- Li3TaO4 (trilithium tantalate) [#13], neutral missing Li atom (v_Li) (site 6 of 6), 48-atom supercell: TASK theoretical widest gap in the density of states around EF 5.455 eV, theoretical HOMO-LUMO gap 0.000 eV; vs experiment: undoped Li3TaO4 (alloy, Fm-3m): band gap = 4.65 eV
- Ca2Pt4GaSn3 [#115], neutral H at an interstitial site (H_i), 30-atom cell, chemical potentials of the pure elements: r2SCAN+SOC (remark: doubtful: it includes the strain energy of another functional's geometry) E_form 0.05 eV
- CsRbSc2S4 [Pm]: SG4 (remark: doubtful: it includes the strain energy of another functional's geometry) formation energy referenced to the R3m phases of CsScS2 and RbScS2 4.236 meV atom⁻¹
- Ta5Au [Cmmm], (100) surface, 6.9 Å film: HISS DOS within ~0.2 eV of EF 0.665 states/eV per atom
- BaSr3SeTe3 [#38]: HSE06 (remark: doubtful) effective mass of electrons 0.36 m0
- SrBi2O4 [#166], Pb on the Bi site (Pb_Bi), site fraction 1/8: PET-OMat-S+D3(BJ) (machine-learned potential) substitution energy E_sub 1.01 eV
- TiNbCo2Al10 [#139]: PBEsol ΔHf -0.41 eV atom⁻¹
- Cd3Zn2S2Te3 [#160], (11-20) facet, film thickness 8.5 Å: r²SCAN theoretical direct gap Eg,dir 1.959 eV
- Hf3GaC [#63]: PBEsol ΔHf -0.73 eV atom⁻¹
- HfZr2STe5 [#8], 2D form, 2-layer stack: r2SCAN+D3(BJ) mean nearest-neighbour distance 2.772 Å, thickness between the outermost atoms 10.43 Å, mean interlayer d-spacing 6.753 Å
- CoPt2Cu [#160]: EAM (force field) lowest zone-centre optic mode frequency (negative when imaginary) 60.50 cm-1
- Y2ZrZn3 [#164], (10-10) facet, film thickness 16.8 Å: r2SCAN+SOC theoretical VBM–CBM gap 0.00 eV
- Ti2HfMoC4 [#12], (010) facet, film thickness 7.7 Å: HSE06 DOS within ~0.2 eV of EF 0.268 states/eV per atom
- LaY2IrO7 [#63]: SevenNet-0 (machine-learned potential) bulk elastic modulus 138 GPa
- La2Pd6P [#166]: MACE-MPA-0 (machine-learned potential) volume 18.8 Å³/atom
- Mg6La2Si3 [P31m], Zr substituting for La, 1 in 12: r²SCAN DOS within ~0.4 eV of EF 0.215 states/eV per atom
- Ru2Al3 [#139]: vdW-DF DOS within ~0.4 eV of EF 0.347 states/eV per atom
- HgZn2Te3 [I-4m2], (100) surface, 8.8 Å film: HSE06 theoretical VBM–CBM gap 1.97 eV
- Mg14MnGa [#187], neutral antisite Ga on the Mg sublattice (Ga_Mg) (next to 1 Ga, 10 Mg and 1 Mn), 48-atom supercell: rMS-RPBEl DOS within ~0.4 eV of EF 0.421 states/eV per atom, spin polarization ratio near the Fermi energy -19.73 %, largest atomic spin magnetic moment 4.031 Bohr magnetons
- Hf3Ti4N7 [I4mm]: r2SCAN+SOC ΔHf -1.89 eV atom⁻¹
- ZrPtIn [#216], neutral missing Pt atom (v_Pt), 24-atom supercell: vdW-DF-C09 DOS within ~0.4 eV of EF 1.052 states/eV per atom
- gamma-titanium monoaluminide [#123]: PBEsol DOS within ~0.4 eV of EF 0.892 states/eV per atom
- ScAuSnS2Se [Cmcm], As substituting for Se, 1 in 6: PBEsol (remark: doubtful) net spin magnetization integrated over the cell 0.159 Bohr magnetons, largest atomic spin magnetic moment 0.030 Bohr magnetons
- alpha-pentatantalum trisilicide, Pb on the Si site (Pb_Si) (9-fold site), doped with 8.33% lead: r²SCAN DOS within ~0.4 eV of EF 0.354 states/eV per atom